Computed values

rhombohedral NZr₆ (No. 148) was studied in r²SCAN, where its volume equals 20.6 Å³ per atom.

Within GGA-PBEsol, rhombohedral In₂Mg₃S₆ (No. 146) is found to have a volume of 24.3 Å³ per atom.

Ho3N2 (P-3m1) was studied in r²SCAN, where its volume equals 17.8 Å³ per atom.

Within r²SCAN, tetragonal Mg₂SnZr (No. 123) is found to have a volume of 21.2 Å³ per atom.

monoclinic Si₄Sr₃ (No. 15) was studied in r²SCAN, where its volume equals 25.5 Å³ per atom.

trigonal MgTe₅Zn₄ (No. 156) was studied in HSEsol, where its volume equals 29.0 Å³ per atom.

tetragonal Bi₁₆O₂₅ (No. 121) was studied in r²SCAN, where its volume equals 16.6 Å³ per atom.

Within r²SCAN, tetragonal Ga₃PtSc₄ (No. 139) is found to have a volume of 18.3 Å³ per atom.

Within r²SCAN, orthorhombic MgSr₃Zn₃ (No. 44) is found to have a volume of 30.8 Å³ per atom.

beta-CdP2 (P43212) was studied in r2SCAN+rVV10, where its volume equals 23.0 Å³ per atom. As measured, CdP2 (P43212) has a volume of 23.04 Å³/atom (diffraction).

Within r²SCAN, Sc3Ir (Pnma) is found to have a volume of 21.4 Å³ per atom.

Within r²SCAN, orthorhombic HfN₂Sc₂ (No. 71) is found to have a volume of 13.9 Å³ per atom.

Within r2SCAN+U, monoclinic MnO₆Pr₂Zr (No. 14) is found to have a volume of 13.6 Å³ per atom.

orthorhombic Bi₃OSr₅ (No. 62) was studied in r2SCAN+rVV10, where its volume equals 34.1 Å³ per atom.

orthorhombic As₄Cu₄Sr₃ (No. 71) was studied in r²SCAN, where its volume equals 19.8 Å³ per atom.

tetragonal AgAlCd₂Te₄ (No. 121) was studied in r²SCAN, where its volume equals 32.9 Å³ per atom.